RuPt in P4/mmm was studied in PBEsol+SOC, where its lowest optical phonon frequency at Γ (imaginary shown as negative) equals 162.1 cm^-1.
Rb2KTeH in P4/mmm was studied in GGA-PBEsol, where its bulk elastic modulus equals 15 GPa.
PtRh3 in Cmmm was studied in PET-MAD-S 1.6 (machine-learned potential), where its average volume per atom equals 14.2 Å^3/atom.
Within r²SCAN, dilithium oxide in P4<sub>2</sub>/mnm (-1.2% biaxial strain in the (110) plane) is found to have a lowest optical phonon frequency at Γ (imaginary shown as negative) of 143.9 cm^-1, a one-third of the trace of the high-frequency dielectric tensor of 2.811 and a n<sub>avg</sub> (long-wavelength limit, mean over directions) of 1.677. As measured, unstrained Li2O (Fm-3m) has an electronic permittivity of 2.68 (infrared reflectivity) and a refractive index of 1.644 (at 589.3 nm, 293 K).
Lu5In in P4/mmm was studied in optB88-vdW, where its computed energy gap equals 0.00 eV.
Within GGA-PBEsol, Zn<sub>2</sub>RhTi<sub>3</sub> in P4mm is found to have a formation energy of -0.38 eV/atom.
Within GGA-PBEsol, SnIn<sub>2</sub> in C2/m is found to have a length of lattice vector a of 10.34 Å, a lattice parameter b of 4.616 Å, a c of 6.762 Å, a theoretical density of 7.433 g/cm^3, a ⟨d<sub>NN</sub>⟩ of 3.252 Å and a lattice parameter β (conventional cell) of 105.4 degrees.
Zn<sub>3</sub>MgS<sub>4</sub> in C2/m was studied in r²SCAN, where its formation energy equals -0.93 eV/atom.
SnGe<sub>2</sub> in C2/m was studied in GGA-PBEsol, where its average volume per atom equals 26.6 Å^3/atom.
Zn<sub>3</sub>PbS<sub>2</sub>Te<sub>2</sub> in R3m (on the lattice of CdZn3S2Te2) was studied in GGA-PBEsol (remark: without LO-TO splitting), where its highest optical phonon frequency at Γ equals 327 cm^-1.
Within MACE-MPA-0 (machine-learned potential), Nb5Ag in Cmmm (+1.5% uniaxial strain along [100]) (remark: without LO-TO splitting) is found to have a highest optical phonon frequency at Γ of 193 cm^-1.
Cu<sub>2</sub>Pd in C2/m (at 8 GPa) was studied in r²SCAN, where its maximum first-shell Pd–neighbour separation r<sub>max</sub> equals 2.723 Å and its relative volume change equals -4.139 %.
Within SevenNet-0 (machine-learned potential), Sc2CrAuC in P4/mmm (at 4 GPa) is found to have an average volume per atom of 15.8 Å^3/atom.
InAuRa<sub>2</sub>O<sub>4</sub> in P4/mmm (-0.75% biaxial strain in the (110) plane) was studied in PET-MAD-S 1.6 (machine-learned potential), where its lowest optical phonon frequency at Γ (imaginary shown as negative) equals 46.36 cm^-1.
Within r²SCAN, VFe2Cu in I-4m2 (remark: doubtful) is found to have a theoretical density of 7.755 g/cm^3, a ⟨d<sub>NN</sub>⟩ of 2.503 Å, a length of lattice vector a of 3.540 Å, a c of 7.730 Å and an average Fe-site bond length (12 nearest neighbors) of 2.581 Å.
PbIn<sub>2</sub>I<sub>5</sub>Cl in P1 was studied in r²SCAN, where its formation energy equals -0.85 eV/atom.
Within GGA-PBEsol, CaZnC2N4 in R-3m (2 + 2 superlattice) is found to have a formation energy of -0.46 eV/atom.
Within GGA-PBEsol, Mg<sub>2</sub>BaO<sub>3</sub> in Immm is found to have a lowest optical phonon frequency at Γ (imaginary shown as negative) of 104.9 cm^-1, a mean κ<sub>lat</sub> (T = 300 K) of 9.125 W/(m K) and a Tr(κ<sub>L</sub>)/3 at room temperature with zero isotopic mass variance of 9.299 W/(m K).
Within mBEEF, AlGa<sub>4</sub>BN<sub>6</sub> in R3 is found to have an electron effective mass of 0.26 mₑ.
AgLiTi<sub>4</sub> in P4/mmm was studied in r²SCAN, where its ρλ figure of merit for c-axis transport equals 17.97 10⁻¹⁶ Ω m².
Within PET-OMAD-S (machine-learned potential), Ta4Pt in Fmmm is found to have a bulk elastic modulus of 204 GPa.
Within GGA-PBEsol, MgCN2 in R-3m (+3% uniaxial strain along [0001], other dimensions held) is found to have a computed energy gap of 3.41 eV.
VWNb<sub>2</sub>C<sub>4</sub> in P3m1 was studied in HSE, where its computed energy gap equals 0.00 eV.
half-Heusler CoTiAs in F-43m was studied in TASK (remark: doubtful), where its harmonic mean of the directional hole effective masses equals 0.615 mₑ.